According to revPBE, TaNb3O8 (C2/m) (+2% uniaxial strain along [100], other dimensions held) has an electronic DOS in a window of about ±0.4 eV centered on the Fermi energy of 0.465 states/eV per atom.
At the r2SCAN+D3(BJ) level, AgCu6In5 (P3m1) shows an electronic DOS in a window of about ±0.4 eV centered on the Fermi energy of 0.335 states/eV per atom.
As measured, unstrained ScMn6Ge6 (P6/mmm) has an ordered moment of 1.94 μB (for Mn, 300 K, neutron powder diffraction). According to DFT-PBE, hexagonal ScMn₆Ge₆ (P6/mmm) (+3% [11̄00] uniaxial strain, lateral dimensions fixed) has an electronic DOS in a window of about ±0.4 eV centered on the Fermi energy of 0.534 states/eV per atom, a spin polarisation of the electronic states near the Fermi level of 1.72 %, a highest spin moment of any atom of 2.092 μ_B, an E_strain of 10.23 meV per atom and an applied uniaxial stress (σ > 0 for tension) of 7.431 GPa.
According to LAK, TaTi2C2Si (P-6m2) (+1.6% uniaxial strain along [11-20], other dimensions held) has an electronic DOS in a window of about ±0.4 eV centered on the Fermi energy of 0.349 states/eV per atom.
According to DFT (LDA), orthorhombic Ir₃CuAl₁₂ (Pmm2) (pressure: 2.5 GPa) has an electronic DOS in a window of about ±0.4 eV centered on the Fermi energy of 0.265 states/eV per atom.
At the DFT (LDA) level, monoclinic Cd₆S₃Se₂Te (P2/m) shows an electronic DOS in a window of about ±0.4 eV centered on the Fermi energy of 0.136 states/eV per atom.
At the DFT-PBEsol level, hexagonal NbSSe (P6̄m2) (uniaxial [0001] strain of -3%) (remark: doubtful) shows an electronic DOS in a window of about ±0.4 eV centered on the Fermi energy of 0.694 states/eV per atom.
According to vdW-DF-C09, trigonal Ir₂AgCuAl₁₂ (P3m1) (pressure: 20 GPa) has an electronic DOS in a window of about ±0.4 eV centered on the Fermi energy of 0.307 states/eV per atom.
According to DFT-PBE, tetragonal Fe₂IrPd (P4/mmm) (biaxial ε∥ = -1.6%, (001) plane) (remark: doubtful: the average over energy may be far from the value at the Fermi level itself, and can even change the other way) has an electronic DOS in a window of about ±0.4 eV centered on the Fermi energy of 0.833 states/eV per atom.
At the revPBE level, orthorhombic Co₃PdSi₈ (Pmmm) shows an electronic DOS in a window of about ±0.4 eV centered on the Fermi energy of 0.281 states/eV per atom.
According to DFT-PBE, trigonal B₂NSb (P3m1) has an electronic DOS in a window of about ±0.4 eV centered on the Fermi energy of 0.233 states/eV per atom.
At the DFT (LDA) level, orthorhombic Fe₂PtPd (Pmm2) (nonmagnetic calculation) shows an electronic DOS in a window of about ±0.4 eV centered on the Fermi energy of 1.899 states/eV per atom.
At the DFT-PBE level, orthorhombic Hf₂ZrNbO₈ (Pmm2) (remark: doubtful) shows an electronic DOS in a window of about ±0.4 eV centered on the Fermi energy of 0.258 states/eV per atom.
At the DFT-PBEsol level, rhombohedral ordered Ta₀.₂₅Nb₀.₇₅Co₂ (R3m) shows an electronic DOS in a window of about ±0.4 eV centered on the Fermi energy of 1.535 states/eV per atom, a spin polarisation of the electronic states near the Fermi level of -8.23 % and a highest spin moment of any atom of 0.356 μ_B.
At the DFT (LDA) level, Bi2Te (P-3m1) (remark: doubtful) shows an electronic DOS in a window of about ±0.4 eV centered on the Fermi energy of 0.509 states/eV per atom.
At the DFT-PBEsol level, tetragonal IrRu (P4/mmm) (lattice fixed to that of IrMn) shows an electronic DOS in a window of about ±0.4 eV centered on the Fermi energy of 0.825 states/eV per atom.